formula, symmetry, system, functional, result, expt.
CdBi4Sb4Se, R3m, on the lattice of CdIn4Sb4Se, SevenNet-l3i5 (machine-learned potential), lowest zone-centre optic mode frequency (negative when imaginary) -45.00 cm^-1, -
1T-TiS₂, -, uniaxially strained by -2% along [112̄0], rVV10, lowest zone-centre optic mode frequency (negative when imaginary) 119.6 cm^-1, -
Mo3Co2Ni, P-6m2, -, SevenNet-0 (machine-learned potential), formation enthalpy 0.06 eV atom⁻¹, -
RbCO₃, "R3̄c, No. 167", cell parameters taken from CsCO₃, LAK, calculated band gap 0.00 eV, -
Zr₃S₂Se₄, "P3m1, No. 156", cell parameters taken from Ti₃S₂Se₄, rVV10, lowest zone-centre optic mode frequency (negative when imaginary) 32.95 cm^-1, -
ordered Mg₀.₇₅Zn₀.₂₅O, "Cmmm, No. 65", -, TPSS, calculated band gap 3.53 eV, -
V₅Au, "Cmmm, No. 65", -, r2SCAN+SOC, DOS near E_F (about ±0.2 eV) 0.879 states/eV per atom, -
SrPtCuZn, "R3m, No. 160", -, HSE06 hybrid DFT, DOS near E_F (about ±0.2 eV) 0.349 states/eV per atom; average Fermi velocity 7.057 10⁵ m/s, -
CuRhS₂, "R3̄m, No. 166", -, r2SCAN-L, volume per atom 18.4 A^3/atom, -
LaSeF, "R3̄m, No. 166", -, HSE06 hybrid DFT, calculated band gap 3.05 eV, "LaSeF (P4/nmm): band gap = 2.3 eV (powder, diffuse reflectance)"
Cu₂GaBTe₄, "I4̄, No. 82", -, TASK, hole effective mass (harmonic mean over directions) 0.307 m0, -
Ni₂GeS₄, "I4̄2m, No. 121", -, DFT (PBEsol), lowest zone-centre optic mode frequency (negative when imaginary) 84.29 cm^-1, -
Au₂N₂C₂SO, "Pm, No. 6", +1% biaxial strain parallel to (001), r2SCAN+D3(BJ), volume per atom 17.8 A^3/atom, -
MgBe₃S₂Te₂, "Amm2, No. 38", -, r2SCAN meta-GGA, formation enthalpy -0.82 eV atom⁻¹, -
BaAuAgGe2, I-4m2, -, r2SCAN meta-GGA, unit cell dimension a 4.632 Å; c lattice constant 10.64 Å; ρ_calc 8.544 g cm⁻³; average distance from each atom to its closest neighbor 2.809 Å, -
MgPb₄Se₅, "Immm, No. 71", -, r2SCAN meta-GGA, hole effective mass (harmonic mean over directions) 0.252 m0; G_VRH 27.57 GPa; VRH Young's modulus 70.35 GPa; largest normal-mode wavenumber at the simulation cell's Brillouin-zone center 210.8 cm^-1; Poisson's ratio (Hill) 0.276; v_L (polycrystal) 3.457 km/s, -